Computed values

When Na2TaNbO6 [Pmm2] (at 12 GPa) is calculated with SevenNet-0 (machine-learned potential), the volume is 12.1 Å3/atom.
We ran PET-OMat-S (machine-learned potential) on Ge3Si3N8 [R3] (ε_biax = +1% in the (10-10) plane) and found that its volume is 10.8 Å3/atom.
When Mg3Zn2S5 [I4/mmm] is calculated with LDA, the volume is 16.5 Å3/atom.
We ran PET-MAD-S 1.6 (machine-learned potential) on In2GaAl2Sb5 [R3m] and found that its volume is 31.5 Å3/atom.
In experiments on Ag (Fm-3m), the volume is 16.87 Å³/atom (diffraction). We ran GFN1-xTB (tight binding) on Ag [Fm-3m] and found that its volume is 18.9 Å3/atom.
When YSc2In2N5 [R3m] is calculated with PET-OMAD-S (machine-learned potential), the volume is 12.3 Å3/atom.
In the lab, SrSnO3 (Pnma) at ambient pressure shows a volume of 13.13 Å³/atom (diffraction). We ran PBEsol on cubic SrSnO3 (external pressure of 7.5 GPa) and found that its volume is 13.1 Å3/atom.
Experimentally, unstrained EuH2 (Pnma) has a volume of 14.20 Å³/atom (diffraction). When EuH2 [Pnma] (ε_biax = +1.5% in the (001) plane) is calculated with SevenNet-l3i5+D3(BJ) (machine-learned potential), the volume is 13.1 Å3/atom.